Mo$_{4}$Zr$_{8}$CN$_{3}$ (P$\bar{3}$m1, No. 164) was studied in PBEsol, where its lowest optical phonon frequency at Γ (imaginary shown as negative) equals -53.72 1/cm.

Within PBE, Ti$_{2}$SrBaO$_{6}$ (Amm2, No. 38) is found to have a hole effective mass m$_{h}$* harmonically averaged over directions of 1.293 m_0.

ordered In$_{0.75}$Ga$_{0.25}$P (P3m1, No. 156) (+2% uniaxial strain along [1-100], other dimensions held) was studied in LDA, where its calculated band gap equals 0.18 eV. In the lab, In0.75Ga0.25P (P63mc) shows a band gap of 1.6 eV (nanostructure, 10 K, photoluminescence assigned to band-to-band emission).

BC8 C (+2.4% biaxial strain in the (110) plane, other dimensions held) was studied in SCC-DFTB (tight binding), where its hole effective mass m$_{h}$* harmonically averaged over directions equals 0.630 m_0. As measured, unstrained C (diamond, Fd-3m) has a hole mass of 0.75 m_e (300 K, density-of-states).